First-principles data

According to r2SCAN meta-GGA, iridium replacing gold in A15 AuTi₃ (1 out of 8) has a length of lattice vector a of 5.074 Å, a ⟨d_NN⟩ (dopant site, 12-fold coordination) of 2.790 Å and a volumetric strain based on volume per atom of -0.590 %. According to r2SCAN meta-GGA, arsenic replacing phosphorus in trimolybdenum phosphide (Mo₃P) in C2, #5 (1 out of 8) has a length of lattice vector a of 10.96 Å, a b of 9.808 Å, a cell parameter along the c axis of 4.832 Å, a ⟨d_NN⟩ (dopant site, 8-fold coordination) of 2.542 Å and a volumetric strain based on volume per atom of 0.790 %. At the r2SCAN meta-GGA level, Cu₃Ag₄ in I4mm, #107 shows a length of lattice vector a of 2.852 Å, a cell parameter along the c axis of 25.47 Å, a volumetric mass density of 9.975 g/cm³, a mean nearest-neighbour distance of 2.647 Å and a min. internuclear distance of 2.464 Å. At the r2SCAN meta-GGA level, bromine replacing selenium in Ga₂Se₂Te in I4₁md, #109 (1 out of 16) shows a length of lattice vector a of 7.356 Å, a cell parameter along the c axis of 10.84 Å, a ⟨d_NN⟩ (dopant site, 3-fold coordination) of 2.664 Å and a volumetric strain based on volume per atom of 0.486 %. According to r2SCAN meta-GGA, LiCsSeO₄ in F4̄3m, #216 has a length of lattice vector a of 8.136 Å. At the r2SCAN meta-GGA level, Cl substituting for Te (next to 3 In) in AgIn2Te3I in Cm (8.33% Cl) shows a length of lattice vector a of 14.74 Å, a b of 4.535 Å, a cell parameter along the c axis of 7.966 Å, a ⟨d_NN⟩ (dopant site, 3-fold coordination) of 2.801 Å and a volumetric strain based on volume per atom of 0.071 %. In experiments on WP2 (Cmc21), a = 3.168, b = 11.165, c = 4.975 Å (295 K, X-ray diffraction, on the paper's own axes). According to DFT (PBEsol), WP2 in Cmc21 has a length of lattice vector a of 3.147 Å, a b of 11.14 Å and a cell parameter along the c axis of 4.957 Å. At the r2SCAN meta-GGA level, strontium replacing scandium in delafossite CuScO₂ in R3̄m, #166 (1 out of 7) shows a length of lattice vector a of 3.284 Å, a cell parameter along the c axis of 17.09 Å, a ⟨d_NN⟩ (dopant site, 6-fold coordination) of 2.421 Å and a volumetric strain based on volume per atom of 4.662 %. At the r2SCAN meta-GGA level, Zn₅HgS₄Se₂ in P1, #1 shows a length of lattice vector a of 3.902 Å, a b of 6.458 Å and a cell parameter along the c axis of 10.44 Å. At the r2SCAN meta-GGA level, palladium replacing copper (site 1 of 3) in Sn₅Cu₆Au in P6̄m2, #187 (1 out of 18) shows a length of lattice vector a of 4.082 Å, a cell parameter along the c axis of 15.24 Å, a ⟨d_NN⟩ (dopant site, 8-fold coordination) of 2.696 Å and a volumetric strain based on volume per atom of 0.618 %. According to r2SCAN meta-GGA, MgSr₅ in P6̄2m, #189 has a length of lattice vector a of 7.150 Å, a cell parameter along the c axis of 6.676 Å, a volumetric mass density of 2.597 g/cm³, a mean nearest-neighbour distance of 4.013 Å and a min. internuclear distance of 3.929 Å. According to r2SCAN meta-GGA, RhLa₆P₂S₃ in C2/m, #12 has a length of lattice vector a of 18.36 Å, a b of 4.201 Å and a cell parameter along the c axis of 8.529 Å. At the r2SCAN meta-GGA level, copper replacing rhodium in Rh₃ZrB in Pm3̄m, #221 (1 out of 24) shows a length of lattice vector a of 4.108 Å, a ⟨d_NN⟩ (dopant site, 2-fold coordination) of 1.994 Å and a volumetric strain based on volume per atom of -0.123 %. At the r2SCAN meta-GGA level, Zr6C3O2 in C2/m shows a length of lattice vector a of 5.714 Å, a b of 9.884 Å, a cell parameter along the c axis of 5.695 Å, a volumetric mass density of 6.742 g/cm³, a mean nearest-neighbour distance of 2.268 Å and an angle β between the conventional lattice vectors a and c of 109.6 °. At the r2SCAN meta-GGA level, bromine replacing arsenic in chalcopyrite zinc silicon arsenide (1 out of 16) shows a length of lattice vector a of 5.609 Å, a cell parameter along the c axis of 11.12 Å, a ⟨d_NN⟩ (dopant site, 4-fold coordination) of 2.728 Å and a volumetric strain based on volume per atom of 1.833 %. According to HSE06 hybrid DFT, Ba₂Li₂PSb in P6̄m2, #187 has a length of lattice vector a of 4.705 Å, a cell parameter along the c axis of 8.929 Å, a volumetric mass density of 4.281 g/cm³, a mean nearest-neighbour distance of 2.958 Å and a min. internuclear distance of 2.716 Å.